Calculated properties

[PBEsol] V5MnNi4 [P4/mmm]: wavenumber of the lowest-lying optical phonon at the Brillouin zone centre (negative if imaginary) = 60.67 cm-1
[PBEsol] CuIn3 [Pm-3m]: average volume per atom = 21.0 Å^3/atom
[DSH] tetragonal Na2CuPS4 [#121]: calculated bandgap = 3.09 eV
[PET-OMat-S (machine-learned potential)] Au5Cu4Ge2Sb [P3m1]: formation enthalpy = 0.05 eV/atom
[PBEsol] Ag3TeSe3Br [R3m]: elastic tensor component C33 = 46.38 GPa, elastic tensor component C44 = 2.00 GPa, Hill-averaged Poisson ratio = 0.444, longitudinal wave velocity of the polycrystalline aggregate = 2.765 km/s, speed of sound (shear waves, polycrystal) = 0.877 km/s, elastic Debye temperature θD = 98.72 K
[HSE12] trigonal Fe2Pd [#164]: calculated bandgap = 0.00 eV
[AM05] monoclinic CsZn2I5 [#5] (remark: doubtful: it includes the strain energy of another functional's geometry): formation enthalpy = -0.93 eV/atom
[HSE06] hexagonal KYS2 [#194]: effective mass of electrons = 0.58 m_0
[HSE06] cubic iron monosilicide (FeSi) [#221], +1.5% (111) biaxial strain: elastic strain energy = 4.996 meV per atom, ⟨σ∥⟩ (tension positive) = 5.335 GPa
[optB86b-vdW] triclinic C18H10Cl2O2S2 [#2]: calculated lowest direct bandgap = 1.291 eV [lab value: optical gap = 2.08 eV (295 K, optical spectroscopy)]
[r²SCAN] trigonal Ni5Ag3In4 [#156], uniaxial strain ε = +4.5% along [11-20]: cell length a = 4.345 Å, c-axis length = 11.06 Å, calculated density = 9.569 g/cm3, average nearest-neighbor distance ⟨dNN⟩ = 2.630 Å, smallest first-neighbour distance of silver = 2.626 Å, first-shell Ag bond distance (max.) = 3.376 Å
[optB88-vdW] tetragonal HfNi4Zn2Ge [#123]: density of states N(E) averaged over approximately EF ± 0.2 eV = 0.590 states/eV per atom
[LDA] orthorhombic RuNiCu [#44], at 7.5 GPa: density of states N(E) averaged over approximately EF ± 0.2 eV = 1.375 states/eV per atom, average band velocity magnitude at EF = 2.198 10⁵ m/s
[HSE06+D3(BJ)] triclinic C8H6I4 [#2], at 6 GPa: calculated bandgap = 2.64 eV
[HSE06] LaSH [P-6m2], at 3 GPa: volume change = -3.323 %
[PBEsol] orthorhombic GaAlNSb [#26]: wavenumber of the lowest-lying optical phonon at the Brillouin zone centre (negative if imaginary) = 43.90 cm-1
[PBEsol] Ni5PbSi [P4/mmm]: average volume per atom = 12.7 Å^3/atom
[MACE-MPA-0 (machine-learned potential)] rhombohedral ordered Ga0.375Al0.625P0.875As0.125 [#160]: average volume per atom = 21.1 Å^3/atom
[r2SCAN50] orthorhombic ordered MgS0.5Te0.5 [#26]: calculated bandgap = 5.32 eV
[DD-r2SCANH] triclinic C11H20N2O3 [#1]: calculated lowest direct bandgap = 8.826 eV
[PET-OMAD-S (machine-learned potential)] monoclinic SnSi6CGe6 [#8]: average volume per atom = 19.9 Å^3/atom
[r²SCAN] trigonal PdPt2NiGe2 [#156], at 4.5 GPa: density of states N(E) averaged over approximately EF ± 0.2 eV = 0.362 states/eV per atom
[HSE06] orthorhombic Ca2Pd2Zn [#71]: average volume per atom = 21.8 Å^3/atom
[PET-OMat-S (machine-learned potential)] cubic Cu7Cd [#225]: average volume per atom = 12.9 Å^3/atom